Calculated properties

- barium tantalum oxide BaTa2O6 (Pbam, no. 55), negative charge carriers (e⁻): HSE06 + spin-orbit coupling Seebeck coefficient at 300 K and a carrier concentration of 1e+18 cm⁻³ -587 μV K⁻¹, Seebeck coefficient at 300 K and a carrier concentration of 1e+19 cm⁻³ -389 μV K⁻¹, Seebeck coefficient at 300 K and a carrier concentration of 1e+20 cm⁻³ -197 μV K⁻¹, Seebeck coefficient at 300 K and a carrier concentration of 1e+21 cm⁻³ -64 μV K⁻¹
- Li2Sn(OH)6·2H2O (P2_1/c, no. 14), p-type conduction: HSE06 + spin-orbit coupling (remark: The holes are so heavy that they may hop rather than move in bands, which the calculation assumes) Seebeck coefficient at 600 K and a carrier concentration of 1e+18 cm⁻³ 876 μV K⁻¹, Seebeck coefficient at 600 K and a carrier concentration of 1e+19 cm⁻³ 678 μV K⁻¹, Seebeck coefficient at 600 K and a carrier concentration of 1e+20 cm⁻³ 480 μV K⁻¹, Seebeck coefficient at 600 K and a carrier concentration of 1e+21 cm⁻³ 281 μV K⁻¹
- intermetallic MgTaRuRh (F-43m, no. 216): r²SCAN phonon cutoff energy 43 meV
- 2H-CuScO2: r²SCAN one-dimensional rms displacement of Cu atoms at 0 K 0.052 angstrom, one-dimensional rms displacement of Sc atoms at 0 K 0.043 angstrom, one-dimensional rms displacement of O atoms at 0 K 0.053 angstrom
- La4N2S3 (Pnnm, no. 58): r²SCAN F_vib(50 K) 39 meV atom⁻¹, F_vib(100 K) 35 meV atom⁻¹, F_vib(200 K) 19 meV atom⁻¹, F_vib(298 K) -8 meV atom⁻¹, F_vib(600 K) -132 meV atom⁻¹, F_vib(1000 K) -354 meV atom⁻¹
- CsNa2Be6(BO3)5 (C2, no. 5): r²SCAN piezoelectric stress coefficient e_33 maximized over crystal orientation 0.09 C/m², magnitude of the hydrostatic piezoelectric coefficient d_h 0.3 pC/N, highest thickness coupling coefficient k_t² 0.1 %
- lanthanum scandium oxide La3Sc5O12 (Ia-3d, no. 230), at T = 600 K: r²SCAN 50% quantile of the κ_L-weighted phonon frequency distribution 45 cm-1, 90% quantile of the κ_L-weighted phonon frequency distribution 131 cm-1
- ScSe3 (Cmcm): r²SCAN+rVV10 maximum phonon wavenumber 251 cm-1, centroid of the phonon DOS 147 cm-1, Debye temperature from the first moment of the phonon density of states 282 K, largest phonon band gap 0 cm-1, vibrational zero-point energy 27.3 meV atom⁻¹, c_V(298 K) 0.338 J g⁻¹ K⁻¹
- calcium tin vanadium oxide Ca2SnVO6 (P2_1/c, no. 14), at T = 300 K: r²SCAN+U intragrain lattice thermal conductivity along a for a grain size of 100 nm 4.3 W m-1 K-1, b-axis lattice thermal conductivity of a single 100 nm grain 4.3 W m-1 K-1, intragranular κ_lat along the c axis (grain size 100 nm) 4.6 W m-1 K-1
- Bi3AsS6 (Cmc2_1, no. 36): r²SCAN and r²SCAN+rVV10 largest linear electro-optic coefficient 21.4 pm/V, largest product of the cubed refractive index and the Pockels coefficient 926 pm/V, maximum electro-optic figure of merit n³r/ε (ε along the field) 20.4 pm/V
- SrSi7N10 (Pc), at 300 K: r²SCAN phononic part of the thermal conductivity 3.8 W m-1 K-1, phonon thermal conductivity of the isotopically pure crystal 3.8 W m-1 K-1, polycrystalline lattice thermal conductivity (100 nm grain size) 3.5 W m-1 K-1, thermal diffusivity due to phonons 1.9 mm²/s, isochoric heat capacity Cv 1.98 MJ/(m³ K), heat-capacity-weighted anharmonic linewidth (% of frequency) 2.2
- lead tin telluride PbSnTe2 (R3m, no. 160), p-type conduction: HSE06 + spin-orbit coupling (S²σ/τ)_max at T = 300 K subject to abs(S) ≥ 100 μV/K 8.0 ×10¹⁰ W/(m K² s)
- AcOBr (P4/nmm, no. 129), at T = 600 K: r²SCAN 50% quantile of the κ_L-weighted phonon frequency distribution 61 cm-1, 90% quantile of the κ_L-weighted phonon frequency distribution 323 cm-1
- hexagonal RbMgF3 (P6_3/mmc, no. 194): r²SCAN electronic part of the relative permittivity (ε_el) 2.09, ionic dielectric constant ε_ion 3.68, index of refraction 1.45, birefringence magnitude 0.002, sub-gap reflectivity R 0.033, electronic dipole polarizability 4.44 Å³ per formula unit
- Sr3Te2S (P-3m1), holes: r²SCAN + spin-orbit coupling Seebeck coefficient at 900 K and a carrier concentration of 1e+18 cm⁻³ 582 μV K⁻¹, Seebeck coefficient at 900 K and a carrier concentration of 1e+19 cm⁻³ 386 μV K⁻¹, Seebeck coefficient at 900 K and a carrier concentration of 1e+20 cm⁻³ 204 μV K⁻¹, Seebeck coefficient at 900 K and a carrier concentration of 1e+21 cm⁻³ 84 μV K⁻¹
- γ-In2Se3 (P6_1, no. 169): r²SCAN+rVV10 pressure derivative of the highest mode frequency 3.4 cm-1/GPa, mode Grüneisen parameter of the highest-frequency phonon 0.41, minimum phonon Gruneisen parameter with a low-frequency cutoff of 50 cm-1 -0.2, bulk modulus B 27 GPa; vs observed: bulk modulus = 28.2 GPa (powder, synchrotron X-ray diffraction to 3 GPa)